First-principles data

[PBE] RbLaO2 (R-3m), (11-20) surface, 3.8 Å film: surface energy = 0.5 J/m2
[PBEsol+D3(BJ)] trigonal InGa3Te4 (P3m1), substitutional arsenic on the tellurium site (site 1 of 4), 25% As doping: calculated gap between filled and empty levels = 0.000 eV
[revPBE] IrAl3 (Pm-3m), (111) surface, 6.7 Å film (remark: doubtful: the k-mesh, or the interpolation on it, may be too coarse): density of states within about 0.2 eV of the Fermi level = 0.425 states/eV per atom
[PBE] rock salt PbTe (Fm-3m), (001) surface, 12.9 Å thick: ionization energy = 4.5 eV; vs experiment: PbTe (Fm-3m): ionisation energy = 5 eV (photoemission threshold)
[r2SCAN] hexagonal ZrWC2 (P-6m2): elastic constant C33 = 642.1 GPa, elastic constant C44 = 109.3 GPa, Poisson's ratio (Hill average) = 0.279, longitudinal speed of sound in a polycrystal = 6.854 km/s, transverse speed of sound in a polycrystal = 3.797 km/s, elastic Debye temperature = 559.6 K
[HSE06] hexagonal BN (P-6m2), sheet, thickness of 2 layers: calculated band gap = 5.8 eV; vs experiment: BN (P-6m2): optical gap = 5.83 eV (film, 1 layer, UV-vis absorption)
[PBEsol] hexagonal Y2Sc2Si3 (P-6m2), (11-20) surface, 7.1 Å thick: work function = 3.8 eV
[PBE] orthorhombic Bi4O4Cl3Br (Amm2), neutral bromine interstitial, simulation box of 24 atoms (remark: doubtful): net spin moment of the cell = 0.333 μB, largest spin moment on one atom = 0.064 μB